{"formula": "YScN2", "sg": "R-3m", "xc": "PBE", "volume [Å³ per atom]": 13.2}
{"formula": "CuAu-I ordered InGaAs₂", "sg": "P-4m2, tetragonal", "case": "under an applied pressure of 3 GPa", "xc": "revTPSS", "volume [Å³ per atom]": 24.5}
{"formula": "w-aluminum nitride", "xc": "revPBE+D3(BJ)", "volume [Å³ per atom]": 10.2, "experiment": "volume = 10.43 Å³/atom (diffraction)"}
{"formula": "LiGaAsCl", "sg": "I2₁2₁2₁, orthorhombic", "case": "biaxially strained by -2% in the (010) plane", "xc": "RPBE", "volume [Å³ per atom]": 24.9}